Calculated properties

Formula & Symmetry & System & Method & Remark & Result & experiment \\
\hline
triclinic Pd$_{7}$PtIn$_{4}$ & P-1 & - & r²SCAN & - & formation energy -0.55 eV per atom & - \\
cubic perovskite CaSnO$_{3}$ & - & - & GGA-PBEsol & - & shear modulus (Hill average) 87.77 GPa; Young's modulus (Hill average) 223.0 GPa; elastic constant C11 321.1 GPa; elastic constant C12 82.22 GPa; elastic constant C44 71.28 GPa & CaSnO3 (Pnma): shear modulus = 89.3 GPa (powder, ultrasonic interferometry) \\
CuAgCoBr4 & I-4 & -1.5% uniaxial strain along [110] & r2SCAN+rVV10 & - & volume 26.4 Å³ per atom & - \\
monoclinic Bi$_{2}$InTe$_{2}$Se$_{2}$Cl & Cm & - & GGA-PBEsol & - & bulk modulus 23 GPa & - \\
tetragonal scheelite BiVO$_{4}$ & - & uniaxially strained by +1% along [001] & RS-DDH & - & computed smallest direct gap 3.470 eV & - \\
orthorhombic HfZrTi$_{2}$Ta$_{4}$Ge$_{4}$ & Amm2 & - & GAM & - & density of states within about 0.4 eV of the Fermi level 0.527 states/eV per atom & - \\
tetragonal LaScPt$_{2}$Zn & I-4m2 & - & GGA-PBEsol & without LO-TO splitting & highest zone-center phonon 243 cm⁻¹ & - \\
hexagonal Ba$_{3}$SrGa$_{4}$Si$_{4}$ & P-6m2 & uniaxially strained by -1.5% along [0001] & GGA-PBEsol & - & lattice constant c 4.872 Å; density 4.938 g/cm³; mean distance to the nearest neighbour 2.764 Å; mean transverse strain 0.262 % & - \\